First-principles data

Compound; Space group; System; Functional; Remark; Result; observed
MgSi23; #223; -; r²SCAN; -; "density 2.10 g/cm³; energy above competing phases 128 meV/atom; cohesive energy 4.43 eV/atom; states at Fermi level 0.06 per eV per atom"; -
defect chalcopyrite ZnGa2Te4; -; -; DD-r²SCANH with spin-orbit coupling; -; excess of the least direct gap over the band gap by DD-r2SCANH 0.21 eV; -
Zr3GeO8; I-42m; -; a calculation of effective masses (r²SCAN on HSE06's structure, without spin-orbit coupling); -; "density-of-states mass of the electrons 2.72 mₑ; density-of-states mass of the holes 4.14 mₑ; mean hole mass 2.62 mₑ; electrons' least distance to the next band, among the states near their edge 0.00 eV; electron mass in the lightest direction 1.13 mₑ; electron mass in the heaviest direction 3.84 mₑ"; -
BaB2S4; #9; -; r²SCAN; -; volume 21.6 Å³ per atom; volume 20.99 Å³/atom (diffraction)
Zn3Se2S; #9; -; r²SCAN; -; lattice thermal conductivity in its best direction at 300 K by the Boltzmann equation in r2SCAN 15.68 W/(m K); -
Hf2AlC MAX phase; #194; -; r²SCAN; -; "density 9.94 g/cm³; energy above competing phases 24 meV/atom; cohesive energy 6.75 eV/atom; states at Fermi level 0.27 per eV per atom"; density 9.94 g/cm³ (theoretical density from lattice parameters)
MgFeGaO4; Imma; -; r²SCAN; -; "density 4.80 g/cm³; energy above competing phases 59 meV/atom; cohesive energy 5.12 eV/atom"; -
Na2MgTe2; Ibam; -; r²SCAN+rVV10; -; "density 3.53 g/cm³; energy above competing phases 15 meV/atom; cohesive energy 2.89 eV/atom"; -
Gd2Mo3O12; #15; -; r²SCAN+U; -; volume 13.8 Å³ per atom; volume 13.74 Å³/atom (300 K, diffraction)
Mg2HgZnS4(1 1 0) surface; #121; -; r²SCAN; -; surface energy 0.53 J/m²; -
Ru2Al3; P-3m1; (11-20) surface; r²SCAN; -; work function 4.65 eV; -
GdVO4; #141; -; r²SCAN; -; net magnetic moment 0.00 μB per atom; -
Zn3In2Te6(1 0 1) surface; #5; -; r²SCAN+rVV10; -; surface energy 0.47 J/m²; -
Hf2MoAl3; #166; -; r²SCAN; -; resistivity at 300 K 35.3 μΩ cm; -
Tb2MgS4; Fd-3m; -; r²SCAN; -; "density 4.48 g/cm³; energy above competing phases 20 meV/atom"; Tb2MgS4 (MnY2S4 type): density 5.15 g/cm³ (X-ray)
BaMgO2; #152; -; r²SCAN; without LO-TO splitting; highest zone-center phonon frequency 637 cm⁻¹; -
ZrTaSi; #139; -; r²SCAN; -; "phonon-limited resistivity at 300 K along the best direction 15.67 μΩ cm; ratio of the highest to the lowest resistivity by direction 1.73; phonon-limited resistivity at 77 K by Ziman's formula in r2SCAN 2.56 μΩ cm; rise of the phonon-limited resistivity with temperature at 300 K in r2SCAN 0.374 % per K; Drude lifetime of the electrons at 300 K in r2SCAN 15.0 fs; plasma energy in r2SCAN 4.23 eV"; -
HgGaSbTe; #160; -; r²SCAN+rVV10, harmonic; -; "lowest optical phonon at Γ (negative if imaginary) by r2SCAN 24 cm⁻¹; highest phonon at Γ without the LO shift by r2SCAN 212 cm⁻¹; lowest phonon among the waves that double the cell (negative if imaginary) by r2SCAN 11 cm⁻¹; most imaginary phonon (negative, or 0 if there is none) by r2SCAN 0 cm⁻¹; top of the phonon spectrum by r2SCAN 213 cm⁻¹; mean phonon frequency by r2SCAN 114 cm⁻¹"; -
ordered Hg0.125Cd0.875Te; #216; -; phonons at Γ and the response to a field (r²SCAN+rVV10); -; "static permittivity, as AMSET was given it 11.7; polar phonon's effective energy 17 meV"; -
Sc3GaN; Pm-3m; -; r²SCAN; -; "resistivity at 300 K of a square wire 8 nm wide in r2SCAN, with any correction for spin-orbit coupling 49.4 μΩ cm; Drude lifetime of the electrons at 300 K in r2SCAN, with any correction for spin-orbit coupling 23.0 fs; phonon-limited resistivity at 77 K by Ziman's formula in r2SCAN, with any correction for spin-orbit coupling 1.85 μΩ cm; plasma energy in r2SCAN, with any correction for spin-orbit coupling 3.11 eV; rise of the phonon-limited resistivity with temperature at 300 K in r2SCAN, with any correction for spin-orbit coupling 0.418 % per K; ratio of the highest to the lowest resistivity by direction in r2SCAN, with any correction for spin-orbit coupling 1.00"; -
BaTbCuO2(BO3); P4bm; temperature: 300, mass of: Ba, mass: 40.0; Boltzmann equation in r²SCAN+U, with Ba's mass set to 40; -; "mean width of the phonons, as a share of their frequency, at 300 K by the Boltzmann equation in r2SCAN+U, with one element's mass changed 3.15 %; share of the lattice thermal conductivity that is tunnelling between modes at 300 K by the Boltzmann equation in r2SCAN+U, with one element's mass changed 14.23 %; share of the heat-carrying phonons' scattering that is by four-phonon collisions at 300 K by the Boltzmann equation in r2SCAN+U, with one element's mass changed 8.9 %; free path beyond which half of the heat is carried at 300 K by the Boltzmann equation in r2SCAN+U, with one element's mass changed 13.9 nm"; -
AgInSnS4; #91; carriers: both; HSE06 with spin-orbit coupling where it matters, averaged at 300 K, over all directions; -; mean hole mass in HSE06 0.90 mₑ; -
Fe3Co4Ge; #123; -; OFR2; -; "largest atomic moment 2.93 μB; magnetisation 1.93 T; size of the spin polarisation at Fermi level 37 %; lead of parallel spins over the best other order 135 meV per magnetic atom"; -
monoclinic Ba2BiTaO6; -; -; r²SCAN with the gap of HSE06, with independent particles; -; highest principal refractive index at 633 nm 2.27; -
ScPtP; #62; -; r²SCAN; -; "width of the hyperbolic range of photon energy 0.00 eV; chroma C* 2; lightness L* 76; redness a* -1; yellowness b* 1; share of sunlight that a flat surface absorbs 52 %"; -
L-Mg2NF; -; -; AMSET without the carriers' screening of phonons (r²SCAN's bands fitted to HSE06's, with spin-orbit coupling); -; "share of polar phonons in the pure crystal's scattering of holes at 900 K 98 %; ratio of the best axis's peak power factor with holes at 900 K by AMSET to the worst axis's at that doping 4.8; peak power factor with holes at 900 K by AMSET along the best axis 8.6 μW/(cm K²); conductivity with 10¹⁹ holes per cm³ at 900 K by AMSET 1 S/cm; mobility with 10¹⁹ holes per cm³ at 900 K by AMSET 1 cm²/(V s)"; -
Ba5Mo2N7; #2; -; r²SCAN; -; net magnetic moment 0.00 μB per atom; -
GaTiO3; P-31m; (11-20) surface; r²SCAN; -; surface energy 0.95 J/m²; -
Th4ZnGa3; #44; -; r²SCAN; -; "density 9.75 g/cm³; cohesive energy 4.71 eV/atom"; -
TmTa2N4; Cmcm; (023) surface; r²SCAN; -; surface energy 1.88 J/m²; -
MgNiIr; #95; -; r²SCAN; -; volume 14.4 Å³ per atom; -
Sc4AsS3; #65; -; r²SCAN; -; "shear modulus 62 GPa; Young's modulus 154 GPa"; -